Calculated properties

| Formula | Symmetry | System | Method | Cell volume per atom [Å³ per atom] | lab value |
|---|---|---|---|---|---|
| InGaTe2 | P4/mmm, tetragonal | at 6 GPa | PBEsol | 24.6 | - |
| MgZn2O3 | Immm, orthorhombic | - | HSE06 | 10.7 | - |
| HfPtSe3Te | P3m1 | - | optB88-vdW | 25.8 | - |
| Ti3Pt2CoAl3 | P-62m, hexagonal | - | MACE-MPA-0 (machine-learned potential) | 15.3 | - |
| magnesium cyanamide | P63/mmc, hexagonal | - | PBEsol | 10.8 | - |
| MnFeZn4 | P4/mmm, tetragonal | - | r2SCAN | 13.6 | - |
| CaH4S2Br2 | C2/m, monoclinic | - | MACE-MPA-0+D3(BJ) (machine-learned potential) | 19.4 | - |
| MgYAuGa | F-43m | - | PBEsol | 19.9 | - |
| SrNiF6 | R-3m, rhombohedral | -3% biaxial strain in the (11-20) plane | r²SCAN+rVV10 | 11.4 | unstrained SrNiF6 (R-3m): volume = 12.02 Å³/atom (diffraction) |
| Te4AsP3I4 | P3m1, trigonal | - | r²SCAN+D3(BJ) | 30.3 | - |
| TaCuCo4 | F-43m, cubic | - | PBEsol | 11.5 | - |
| Ca3AlO | Pm-3m, cubic | - | HSE06 | 22.6 | - |
| B3N2As | I-4m2, tetragonal | -2.4% uniaxial strain along [001] | PBEsol | 8.0 | - |
| Sb2AlP2As | P-3m1 | - | optB86b-vdW | 21.0 | - |
| BeZnS2 | P-4m2, tetragonal | -1.5% biaxial strain in the (001) plane | PET-OMat-S (machine-learned potential) | 16.9 | - |
| NbAl5 | Amm2, orthorhombic | - | HSE03 | 16.3 | - |